Computed values

Formula, Space group, Case, Functional, Average volume per atom [Å³/atom], lab value
AgAl7, "Fmmm, No. 69", -, GGA-PBEsol, 16.3, -
Zn2Si, "Fm-3m, No. 225", ε_biax = +1% in the (001) plane, HSE12s, 17.5, -
K3ClBr2, P-3m1, at 1 GPa, r2SCAN+D4, 32.3, -
ZrNbP, "I4/mmm, No. 139", -, GGA-PBEsol, 16.8, ZrNbP (Pnma): volume = 17.08 Å³/atom (diffraction)
SrMg2Ti2O7, "Imm2, No. 44", pressure: 8 GPa, r2SCAN meta-GGA, 10.5, -
Y3Al, "Pm-3m, No. 221", -, AM05, 26.4, -
Pt3Au6ZnHg2, "Cmm2, No. 35", ε_biax = +2% in the (100) plane, GAM, 18.6, -
Ga4Al2N4SbP, "Cm, No. 8", ε_biax = +3% in the (100) plane, r2SCAN meta-GGA, 15.3, -
HfZrTiTe6, "P312, No. 149", -, HSE06+D3(BJ), 26.8, -
In2AlP2As, "I-4m2, No. 119", pressure: 2 GPa, PET-OMAD-S (machine-learned potential), 23.8, -
chalcopyrite CuGaSe2, "I-42d, No. 122", ε_biax = +1.5% in the (110) plane, PET-OMat-S+D3(BJ) (machine-learned potential), 22.1, "unstrained CuGaSe2 (I-42d): volume = 21.76 Å³/atom (293 K, diffraction)"
Zn5S3Te2, "C2, No. 5", -, r2SCAN meta-GGA, 22.8, -
Sr3Bi2O8, R-3m, -, vdW-DF2, 18.6, -
AgAuCdGeTe4, "I-4, No. 82", -, HSE06 hybrid DFT, 32.0, -
Ni5SnSb, P4/mmm, -, GGA-PBEsol, 13.7, -
Mn2N, "P6_3/mmc, No. 194", ε_biax = +3.6% in the (0001) plane, GGA-PBEsol, 8.9, -
L12 Pt3In, Pm-3m, +2.4% uniaxial strain along [001], r2SCAN+SOC, 16.3, unstrained Pt3In (Pm-3m): volume = 15.86 Å³/atom (diffraction)
ScHf2N3, "P-3m1, No. 164", -, r2SCAN meta-GGA, 11.5, -
HfSe2, P21/c, -, WC, 22.6, -
Ti2Pt2TlSb, "I-42d, No. 122", -, PET-OMat-S (machine-learned potential), 20.4, -
TlInPBi, "Cc, No. 9", -, B3LYP, 34.3, -
Ti2ZnGe, I4/mmm, -, r2SCAN meta-GGA, 15.2, -
MoV2S6, "R-3, No. 148", -, vdW-DF, 19.4, -
ScTeH, "P-6m2, No. 187", -, GGA-PBEsol, 16.0, -
Li2AlF5, "P4/mmm, No. 123", -, HSE06 hybrid DFT, 12.4, -
Cs2Hg2Br2I3Cl, "Pm, No. 6", -, GGA-PBEsol, 43.2, -
Mg4O3S, "I-42m, No. 121", pressure: 12 GPa, r2SCAN meta-GGA, 11.7, -
half-Heusler MgPtSb, -, -, r2SCAN-L, 21.0, -
RbNa2H3, "Immm, No. 71", "ε_[001] = +0.75%, uniaxial", mBEEF, 19.1, -
AlGaTe2, "Cm, No. 8", -, r2SCAN+D3(BJ), 31.0, -
GaFeN8, "P-1, No. 2", -, GGA-PBEsol, 7.8, -
Mg3ZnO4, Pmmm, -3% uniaxial strain along [010], rigid-ion Morse (force field), 9.3, -